Formula	Symmetry	Functional	Remark	Calculated band gap [eV]	expt.
In2Se2S	P61	DD-RSH-CAM with spin-orbit coupling	-	2.42	-
NaLaAlSbO6	R3	DD-r2SCANH with spin-orbit coupling	-	6.05	-
ScHf2Ta4Nb8	I4/mmm	r2SCAN	-	0.00	-
ErIrBe4	F-43m	HSE06	4f levels left out	1.17	-
Li2Sc2MgTi2B12	R3m	r2SCAN	-	0.00	-
half-Heusler yttrium platinum antimonide	-	HSE06	-	0.79	band gap 0.16 eV (high-temperature resistivity)
LiBSe2	P-4m2	TASK	-	2.20	-
MgZnTe2	P3m1	HSE06	-	1.71	-